Calculated properties

Q: What does r2SCAN, with independent particles give for Sc₆SbSe₄ (space group Cmcm)?
A: The thin-film extinction coefficient (k) at λ = 365 nm is 1.30 and the refractive index n of the film at 365 nm is 2.36.

Q: What does DFT-r2SCAN give for Ba₂PdSn₃ (space group Fmmm)?
A: The density is 6.15 g/cm^3, the decomposition energy (negative if stable) is 24 meV atom⁻¹, the crystal binding energy relative to isolated atoms is 3.75 eV per atom and the N(E_F) is 0.54 per eV per atom.

Task: estimate the DFT-r2SCAN result for the (001) surface of Sc4MgZn5 (space group P4/mmm).
Answer: surface formation energy 1.2 J/m2

Q: What does AMSET without the carriers' screening of phonons (r2SCAN's bands fitted to HSE06's, with spin-orbit coupling) give for AgInTeSe (space group I2₁2₁2₁) (temperature: 300, bands: hse06, carriers: electrons, doping: 19)?
A: The S (AMSET, n_e = 10¹⁹ cm⁻³, T = 300 K) is -72 μV/K, the AMSET-calculated power factor (PF) at 300 K, maximised over electron concentration is 4.3 μW/(cm K²), the AMSET-calculated best-axis power factor (PF) at 300 K, maximized over electron concentration is 4.5 μW/(cm K²), the AMSET peak σS² along the most favourable axis divided by σS² along the least favourable axis at equal n-type doping and 300 K is 1.1 and the maximum n-type thermoelectric figure of merit at 300 K for an assumed κ_L is 0.12.

Q: What does r2SCAN+rVV10 give for a (10-10)-oriented In₂Te surface (space group P-3m1)?
A: The surface formation energy is 0.4 J/m2.

Task: estimate the DFT-HSE06 result for Cu₂Al₂Se₃S (space group C2).
Answer: theoretical bandgap 2.5 eV

Task: estimate the r2SCAN's bands with HSE06's correction to the gap (with spin-orbit coupling) result for Sc₄C₃ (space group I-43d) (temperature: 900, carriers: holes, doping: 19).
Answer: theoretical energy gap including spin-orbit interaction 0.97 eV

Task: estimate the r2SCAN+rVV10 result for a (100)-oriented Sr₂Ga surface (space group Pnma).
Answer: WF 2.4 eV

Q: What does DFT-r2SCAN give for CaMn₂As₂ (space group P-3m1)?
A: The average volume per atom is 22 Å³ per atom.

Q: What does DFT-r2SCAN give for La6Fe9Al4As (space group I4/mcm)?
A: The average volume per atom is 20 Å³ per atom.

Task: estimate the Boltzmann equation in r2SCAN+U result for ZnCoFe₄O₈ (space group F-43m).
Answer: wave-like tunneling fraction of the lattice thermal conductivity at 300 K from the Boltzmann transport equation with r2SCAN+U 2.59 % and mean fractional linewidth ⟨Γ/ω⟩ at T = 300 K from the r2SCAN+U phonon Boltzmann equation 1.71 %

Task: estimate the DFT-r2SCAN result for Sc2HfN (space group P63/mmc).
Answer: average volume per atom 17 Å³ per atom

Q: What does Boltzmann equation in r2SCAN give for Cs₂PdC₂ (space group P-3m1)?
A: The r2SCAN coherence fraction κ_C/(κ_P + κ_C) at 300 K is 3.44 %, the κ_L anisotropy (max/min) at 300 K from the r²SCAN phonon BTE is 10.22, the r2SCAN average phonon linewidth-to-frequency ratio at 300 K is 3.7 % and the isotropic average of the lattice thermal conductivity tensor at 300 K (Boltzmann transport, r2SCAN meta-GGA) is 4.67 W/m·K.

Q: What does r2SCAN+rVV10 give for Mg₃HgTe₄ (space group P-43m)?
A: The average volume per atom is 34 Å³ per atom.

Q: What does DFT-PBEsol give for HfZnAl (space group Imma)?
A: The density is 9.21 g/cm^3, the decomposition energy (negative if stable) is -9 meV atom⁻¹ and the N(E_F) is 0.68 per eV per atom.

Q: What does DFT-r2SCAN give for UIr₂Si₂ (space group I4/mmm)?
A: The highest magnetic moment on any atom is 2.30 Bohr magnetons, the spontaneous magnetization is 0.00 T, the unsigned degree of spin polarisation at E_F is 0.00 % and the magnetic energy difference ΔE = E_other − E_FM (lowest-energy other order) is -129 meV per magnetic atom.
Experiment gives UIr2Si2 (P4/nmm) an ordered moment of 0.1 μB (for U, neutron diffraction).